Computed values

| Crystal | Symmetry | Functional | Volume per atom [Å3/atom] | experimental value |
|---|---|---|---|---|
| tetragonal C4 Ta1 Zr4 | I4/m | r2SCAN+rVV10 | 14 | - |
| Sn2Sb2Se5 | P-3m1 | r2SCAN+rVV10 | 27 | - |
| CsCl-type CaHg | - | r²SCAN | 26 | - |
| orthorhombic Co5 Ru2 Si1 | Pbam | r²SCAN | 12 | - |
| SmVO4 | I41/amd | r²SCAN | 14 | volume 13.89 Å³/atom (diffraction) |
| Cu2BeSiTe4 | I-4 | HSEsol | 24 | - |
| orthorhombic Ni2 Te2 Y7 | Imm2 | r²SCAN | 27 | - |
| LaNiOs | Imma | r²SCAN | 18 | - |
| monoclinic B1 Ga3 N4 | Cm | r²SCAN | 10 | - |
| monoclinic Cu2 In2 S6 Si1 | C2 | r²SCAN | 21 | - |
| RbCuBr2 | Cmcm | r2SCAN+rVV10 | 29 | - |
| monoclinic Cd1 H4 O4 P2 | C2/c | r2SCAN+rVV10 | 12 | volume 12.05 Å³/atom (293 K, diffraction) |
| rhombohedral Sc3 Te4 | R3m | r2SCAN+rVV10 | 29 | - |
| monoclinic ZnAs2 | - | r²SCAN | 23 | volume 23.29 Å³/atom (diffraction) |
| orthorhombic Ga1 N1 Ta3 | Cmcm | r²SCAN | 14 | - |
| triclinic Ni1 O10 Te2 V2 | P-1 | r2SCAN+U | 12 | volume 11.92 Å³/atom (293 K, diffraction) |
| NiAs-type ScTe | - | r2SCAN+rVV10 | 25 | - |
| monoclinic As3 Cd2 Ge2 P1 | C2 | r²SCAN | 25 | - |
| tetragonal Cu1 In2 Se4 | I-4 | r²SCAN | 26 | - |
| monoclinic Pt3 Se4 | P2/m | r²SCAN | 22 | - |
| hexagonal Cs1 In1 O2 | P63/mmc | r²SCAN | 17 | - |
| rhombohedral B1 Pt1 | R-3m | r2SCAN+D4 | 12 | B1 Pt1 (P63/mmc): volume 9.91 Å³/atom (diffraction) |
| tetragonal Hf2 N3 Y1 | I4/mmm | r²SCAN | 12 | - |
| orthorhombic Al1 B1 Fe2 O5 | Pbam | r2SCAN+U | 9 | - |